Crystal; Space group; Functional; V/N [Å3/atom]; experiment
As4CdIn2Sn; I-42m; HSE06+D3; 27.2; -
Ca2Zn3TeS4; I-4m2; HSE06; 25.7; -
AlInO6Zn3; R3m; r2SCAN; 11.4; -
Ag2AlBSe4; I-4; r²SCAN+rVV10; 21.6; -
Ag2S3Si; P21/c; r²SCAN+rVV10; 20.9; -
P2PtSi3; P1; r²SCAN+rVV10; 17.0; -
rock-salt yttrium nitride; -; r²SCANh; 14.6; volume = 14.50 Å³/atom (diffraction)
Ag2CdSnTe4; I-42m; r²SCAN+rVV10; 33.3; -
carlfriesite (CaO8Te3); -; HSE06; 13.6; volume = 13.37 Å³/atom (diffraction)
O6TeY2; P212121; r2SCAN; 13.2; volume = 13.08 Å³/atom (293 K, diffraction)
MgAl2Te2S2; R-3m; r²SCAN+rVV10; 26.1; -
MgO (magnesium oxide); F-43m; HSE06; 11.9; MgO (Fm-3m): volume = 9.35 Å³/atom (300 K, diffraction)